[DFT-PBEsol] tetragonal AlCd₃Ni₄ (I4/mmm, No. 139): volume per atom = 14 A^3/atom
[DFT-r2SCAN] monoclinic strontium aluminum niobate (Sr₂AlNbO₆) (C2/m, No. 12): electron effective mass = 0.96 m_0
[r2SCAN+rVV10] monoclinic C₁₄H₂₄N₂NiO₁₅P₄ (C2/c, No. 15), pressure: 4 GPa: calculated E_gap = 2.8 eV
[DFT-PBEsol] tetragonal Zr₅Te₄ (I4/m, No. 87), under biaxial strain of +1.6% in the (001) plane: volume per atom = 25 A^3/atom [measured: unstrained Zr5Te4 (I4/m): volume 24.74 Å³/atom (293 K, diffraction)]
[DFT-r2SCAN] KSeO4 (P-1): K_0 = 19 GPa
[DFT-HSE06] orthorhombic RuTiBa₄O₈ (Cmmm, No. 65), uniaxial [010] strain of -0.5%: volume per atom = 15 A^3/atom
[HISS] orthorhombic CrZrP (Pnma, No. 62): electronic DOS in a window of about ±0.4 eV centered on the Fermi energy = 0.237 states/eV per atom, maximum site-projected spin moment = 3.508 μ_B
[HSE06+D3] monoclinic C₁₂H₁₂Se₄ (C2/m, No. 12), pressure: 4.5 GPa: calculated minimum vertical band gap = 2.097 eV
[SCAN+rVV10] tetragonal RhCs₂F₅ (P4/mmm, No. 123): maximum site-projected spin moment = 0.000 μ_B
[GLLB-SC] C14H14N4O6 (P-1), at 1.5 GPa (remark: doubtful): electron effective mass = 4.22 m_0
[DFT-PBEsol] tetragonal BiNi₆Cr (P4/mmm, No. 123): E_f = 0.1 eV/atom
[PET-MAD-S 1.6 (machine-learned potential)] orthorhombic ordered CaSe₀.₂₅Te₀.₇₅ (Cmmm, No. 65): Hill-averaged shear modulus G_H = 28.05 GPa, polycrystalline Young's modulus (Hill) = 68.87 GPa, ν_VRH = 0.228, longitudinal acoustic velocity (polycrystalline average) = 4.365 km s⁻¹, transverse wave speed c_T in a polycrystalline solid = 2.592 km s⁻¹, Debye temperature from elastic constants = 272.2 K
[DFT-r2SCAN] Sc2Al3SiGe (P-1), +3% biaxial strain in the (001) plane: electronic DOS in a window of about ±0.4 eV centered on the Fermi energy = 0.302 states/eV per atom, total energy per atom referenced to zero strain = 19.21 meV per atom, mean in-plane stress σ_∥ (positive = tensile) = 5.441 GPa
[vdW-DF2] tetragonal Zn₂Ir₂La (I4/mmm, No. 139): electronic DOS in a window of about ±0.2 eV centered on the Fermi energy = 0.502 states/eV per atom
[DFT-r2SCAN] orthorhombic Cu₃Pt₂Co (Pmmm, No. 47): magnetic moment = 0.4 μB per atom
[rev-vdW-DF2] orthorhombic PtRhTa₂ (Cmmm, No. 65): electronic DOS in a window of about ±0.2 eV centered on the Fermi energy = 0.689 states/eV per atom, Fermi velocity averaged over the Fermi surface = 5.655 10⁵ m/s
[SevenNet-l3i5 (machine-learned potential)] monoclinic Cr₂AlNaO₈ (C2/m, No. 12): volume per atom = 14 A^3/atom
[N12] tetragonal In₃NaP₂Te₂ (P-4m2, No. 115): volume per atom = 31 A^3/atom
[SevenNet-l3i5 (machine-learned potential)] rhombohedral AlScAg₂O₄ (R-3m, No. 166): volume per atom = 13 A^3/atom
[DFT-HSE06] scheelite LuNbO4 (I41/a) (remark: doubtful: two programs disagree under PBEsol): E_f = -3.3 eV/atom
[MACE-MPA-0 (machine-learned potential)] orthorhombic Ba₄TeSI₂ (Cmmm, No. 65): ΔE vs. P2/m order = 62.52 meV per atom
[WC] monoclinic AuInAs₂ (C2/m, No. 12), under biaxial strain of -1.6% in the (001) plane: electronic DOS in a window of about ±0.2 eV centered on the Fermi energy = 0.249 states/eV per atom, Fermi velocity averaged over the Fermi surface = 8.785 10⁵ m/s
[DFT-HSE06] tetragonal Cu₄Y₂As₅ (I4/mmm, No. 139), uniaxial [110] strain of -0.8%: volume per atom = 18 A^3/atom
[PBEsol+SOC] tetragonal Ga₅OsU (P4/mmm, No. 123): magnetic moment = 0.0 μB per atom
[DFT-HSE06] tetragonal CuMnZr₄ (P4/mmm, No. 123): calculated E_gap = 0.0 eV
[DFT-PBEsol] orthorhombic FeMoB₂ (Pnma, No. 62): E_f = -0.4 eV/atom
[HSEsol] monoclinic GaMn₁₆Ge (C2/m, No. 12): calculated E_gap = 0.0 eV
[DFT-r2SCAN] orthorhombic Ag₃FeF₇ (Cmmm, No. 65), [100], [001] shear strain component = +3.6%: calculated E_gap = 0.0 eV
[PET-OMat-S (machine-learned potential)] rhombohedral CuPtBa₂ (R3m, No. 160), (0001)-plane biaxial strain: -2.25%, cell clamped out of plane: total energy per atom referenced to zero strain = 9.020 meV per atom, mean in-plane stress σ_∥ (positive = tensile) = -1.757 GPa
[MACE-MPA-0 (machine-learned potential)] hexagonal ordered SrAgP₀.₅Sb₀.₅ (P-6m2, No. 187): volume per atom = 26 A^3/atom
[DFT-PBEsol] orthorhombic V₂CrCN₂ (Fmmm, No. 69), under biaxial strain of +0.5% in the (001) plane: first-shell V bond distance (max.) = 2.186 Å, out-of-plane strain ε_⊥ for the (001) orientation = -0.269 %
[MACE-MPA-0 (machine-learned potential)] Ba2CdN2 (I4/mmm), -0.5% uniaxial strain along [110]: volume per atom = 24 A^3/atom